DFT results

CoBa2F6 (C2/m) was studied in r2SCAN+U, where its electron DOS effective mass equals 33 mₑ, its effective density of states in the conduction band at 300 K equals 4.7e+21 cm⁻³, its energy separation to the next conduction band of the same spin equals 1.02 eV, its valence band DOS mass equals 38 mₑ, its valence-band effective DOS at 300 K equals 5.8e+21 cm⁻³ and its E(VB) − E(VB−1) in the spin channel of the valence-band maximum equals 0.03 eV.
Within r²SCAN, VMn3Ga2C2 (P3m1) is found to have a NN Mn–C separation of 1.98 Å, a NN V–C separation of 2.00 Å and a NN Mn–Ga separation of 2.65 Å.
Within r²SCAN, Ga2CuPd4Mn (P4/mmm) is found to have an E_form of -0.5 eV atom⁻¹.
In the lab, MoO3 (molybdite, Pnma) shows a density of 4.72 g/cm³ (calculated from X-ray cell). In the lab, MoO3 (orthorhombic, Pnma) shows a cohesive energy of 2136 kJ/mol (atomization energy at 0 K). Within r²SCAN, molybdenum(VI) oxide (P6/mmm) is found to have a formation energy relative to the convex hull of 111 meV atom⁻¹, a cohesive energy of the solid of 5.50 eV atom⁻¹ and a crystallographic density Dx of 4.02 g/cm3.
La8Sb3Te4Se (R-3m) was studied in r2SCAN+rVV10, where its mean atoms-in-molecules (AIM) charge on La equals 1.54 e, its mean atoms-in-molecules (AIM) charge on Sb equals -1.73 e, its mean atoms-in-molecules (AIM) charge on Te equals -1.41 e and its mean atoms-in-molecules (AIM) charge on Se equals -1.52 e.
carbon (P6/mmm) was studied in r2SCAN+rVV10, where its D(EF) equals 0.015 per eV per atom.
Within r²SCAN, Zn3MgCs2F12 (R-3m) is found to have a N_3d(EF) of Zn in states/(eV·Zn atom) of 0.49 and a N_2p(EF) of F in states/(eV·F atom) of 0.28.
Within r²SCAN, Np2MnLiO8 (Cmmm) is found to have a net magnetic moment μ of 0.0 Bohr magnetons per atom.
Pt5RhW2 (Amm2) was studied in r²SCAN, where its ωp equals 3.81 eV, its r.m.s. Fermi speed equals 5.03 ×10⁵ m/s, its ρ0 × λ equals 18.3 ×10⁻¹⁶ Ω m², its smallest intraband plasma frequency equals 2.42 eV, its maximum plasma frequency equals 4.36 eV and its ρλ along the most favorable axis equals 14.0 ×10⁻¹⁶ Ω m².
Within r2SCAN+rVV10, K3Ce3PaS8 (R-3m) is found to have a calculated band gap of 0.5 eV.
In experiments on InSe (C2/m), the bulk modulus is 44 GPa (equation-of-state fit). monoclinic InSe (C2/m) was studied in r2SCAN+rVV10, where its pressure coefficient of the band gap dE_g/dP equals -276 meV/GPa, its calculated volumetric deformation potential of the energy gap equals 5.59 eV, its calculated logarithmic volume derivative of the minimum direct bandgap equals 2.93 eV and its K equals 20.2 GPa.
SnLiK2F6 (R-3m) was studied in HSE, where its calculated direct band gap equals 3.66 eV, its calculated SOC-corrected band gap equals 3.52 eV and its calculated lowest direct energy gap with spin–orbit effects equals 3.66 eV.
CuZrY (Cmcm) was studied in r²SCAN, where its ωp equals 3.08 eV, its r.m.s. Fermi speed equals 2.62 ×10⁵ m/s, its ρ0 × λ equals 15.3 ×10⁻¹⁶ Ω m², its smallest intraband plasma frequency equals 2.83 eV, its maximum plasma frequency equals 3.26 eV and its ρλ along the most favorable axis equals 14.4 ×10⁻¹⁶ Ω m².
TlCs2Br5 (Pnma) was studied in r2SCAN+rVV10, where its ⟨V_Bader⟩(Cs) equals 39.1 Å³, its ⟨V_Bader⟩(Tl) equals 21.8 Å³ and its ⟨V_Bader⟩(Br) equals 39.6 Å³.
Within r²SCAN, NiSr8Ba2 (P-1) is found to have an atomic volume of 53 Å³/atom.
Within r2SCAN+rVV10, IrFeSb6 (C2/m) is found to have a D(EF) of 0.028 per eV per atom.
Within r²SCAN, PtLiNaF6 (P-31c) is found to have an electron DOS effective mass of 22 mₑ, an effective density of states in the conduction band at 300 K of 2.6e+21 cm⁻³, an E_CB2 − E_CB1 of 0.00 eV, a mh* of 10 mₑ, a valence band DOS mass of 23 mₑ and a valence-band effective DOS at 300 K of 2.8e+21 cm⁻³.
Sn5Al2La5 (C2/m) was studied in r²SCAN, where its bulk elastic modulus equals 56 GPa.
Within r²SCAN, Pt3Ni2Co3 (Immm) is found to have a local magnetic moment on Ni of 0.90 μ_B.
Within r²SCAN, IrGd2O6 (P212121) is found to have a conduction-band effective mass of 21.00 mₑ.
AuCs2Br5 (I4mm) was studied in r2SCAN+rVV10, where its Vzz(Cs) equals 5.41 ×10²¹ V/m², its Cs quadrupolar asymmetry parameter ηQ equals 0.16, its modulus of the cesium nuclear quadrupole coupling e²Qq/h equals 0.449 MHz and its Cs NQR frequency ν_NQR (highest line) equals 0.096 MHz.
Within r²SCAN, Ru5Sc4Y (P4/mmm) is found to have a CIE 1976 lightness of 70, a redness (a*) of -7, a CIELAB yellow-blue coordinate b* of 3 and a metric chroma C*ab of 7.
Within r2SCAN+rVV10, KLa4Te5 (Immm) is found to have a free-carrier plasma energy without interband screening of 3.14 eV, a minimum unscreened plasma energy over polarizations of 2.01 eV, a first (lowest) plasmon energy of 12.93 eV, an αs (opaque sample) of 66 %, a VLT (10 nm film) of 77 % and a hyperbolic spectral bandwidth Δ(ħω) of 0.08 eV.
InPb2Na2Br7 (Imm2) was studied in r2SCAN+rVV10, where its energy offset between the first and second valence bands equals 0.20 eV.